Calculated properties

PBE predicts that a (101)-oriented tetragonal InTe surface in I4/mcm (10.8 Å thick layer) has a vacuum work function of 4.19 eV. PBEsol predicts that a (100)-oriented monoclinic Nb$_{3}$CN$_{2}$ surface in C2/m (14.1 Å thick layer) has a vacuum work function of 3.88 eV. PBE gives a (111) film of AuAg3 (about 10 Å thick, with Zn for the outermost Ag) a vacuum work function of 4.56 eV. PBE gives a (010)-oriented orthorhombic Zr$_{4}$CN surface in Cmmm (3.8 Å thick layer) a vacuum work function of 3.39 eV. optB88-vdW predicts that an isolated sheet of rhombohedral GeSe (number of layers: 5) (remark: doubtful) has a vacuum work function of 5.32 eV. In experiments on GeSe (Pnma), the work function is 5.27 eV (photoemission). revPBE gives a (0001)-oriented trigonal NiSi$_{2}$ surface in P$\bar{3}$m1 (15.9 Å thick layer) a vacuum work function of 5.29 eV. Experiment gives NiSi2 (Fm-3m) a work function of 5.03 eV. WC predicts that a (110)-oriented Heusler ScCu$_{2}$In surface (4.5 Å thick layer) has a vacuum work function of 3.99 eV. PW91 predicts that a (0001) film of Pb (about 15 Å thick) has a vacuum work function of 3.85 eV.